Measurements on HfO2 (monoclinic, P21/c) find a smallest direct gap of 5.61 eV (powder, 300 K, diffuse reflectance). Calculations on anatase hafnium oxide with DFT (LDA) yield a calculated smallest direct gap of 4.534 eV. Calculations on trigonal Sc2CuAl3 (space group No. 156) with DFT-HSE06 yield a density of states N(E) averaged over approximately EF ± 0.2 eV of 0.371 states/eV per atom, a Hill-averaged shear modulus GH of 60.78 GPa, an aggregate Young's modulus Y (VRH) of 146.9 GPa, an elastic tensor component C11 of 180.1 GPa, an elastic tensor component C12 of 59.89 GPa and an elastic tensor component C13 of 49.58 GPa. Calculations on dolomite (CaMgC2O6) (+0.8% uniaxial strain along [11-20]) with DFT-PBEsol yield a total energy per atom referenced to zero strain of 0.301 meV atom⁻¹ and an axial stress under uniaxial loading (tensile positive) of 1.115 GPa. Calculations on tetragonal HfRhIn5 (space group No. 123) with MS1 yield a density of states N(E) averaged over approximately EF ± 0.2 eV of 0.392 states/eV per atom. With DFT-r2SCAN, we obtain for orthorhombic CaPb2Te3 (space group No. 71) (-1% uniaxial strain along [010]) a longest Ca bond length in the first coordination shell of 3.216 Å and a ⟨ε⊥⟩ of 0.082 %. Calculations on hexagonal NiWP2 (space group No. 194) with HSE12s yield a density of states N(E) averaged over approximately EF ± 0.2 eV of 0.179 states/eV per atom, a Hill-averaged shear modulus GH of 123.8 GPa, an aggregate Young's modulus Y (VRH) of 311.6 GPa, an elastic tensor component C11 of 354.8 GPa, an elastic tensor component C12 of 134.4 GPa and an elastic tensor component C13 of 150.0 GPa. With HSE03, we obtain for TiCrN (space group P4/nmm) a calculated E_gap of 0.00 eV. When NbSe2 (P-6m2) is measured, the volume is 21.56 Å³/atom (diffraction). With r²SCAN+D3(BJ), we obtain for 1T-niobium diselenide a V/N of 21.8 Å³ per atom. Calculations on triclinic C11H15CuCl2N2O2 (space group No. 1) with PET-MAD-S 1.6+D3(BJ) (machine-learned potential) (remark: without LO-TO splitting) yield a highest optical phonon frequency at Γ of 3531 cm⁻¹. Calculations on orthorhombic Ti3MoCo2Si3 (space group No. 38) (+2% biaxial strain in the (001) plane) with DFT-HSE06 yield a calculated E_gap of 0.00 eV. Calculations on WTe2 (space group P-6m2) (-0.5% biaxial strain in the (0001) plane) with TASK yield a calculated smallest direct gap of 1.225 eV. With DFT-r2SCAN, we obtain for monoclinic Pb5SnS5Se (space group No. 6) (-2% uniaxial strain along [100]) a V/N of 26.8 Å³ per atom. Calculations on tetragonal ordered PbCdSe0.5Te1.5 (space group No. 139) (on the lattice of Sn2Cd2SeTe3) with DFT-PBEsol yield a density of states N(E) averaged over approximately EF ± 0.2 eV of 0.257 states/eV per atom. With OFR2, we obtain for monoclinic TaCoIrAl5 (space group No. 3) (Pmm2 order) a density of states N(E) averaged over approximately EF ± 0.4 eV of 0.479 states/eV per atom. Calculations on tetragonal UAg2Si2 (space group No. 139) with HSEsol yield a V/N of 18.3 Å³ per atom. Calculations on monoclinic ZnCu2SiTe3S (space group No. 7) with DFT-HSE06 yield a calculated E_gap of 1.24 eV.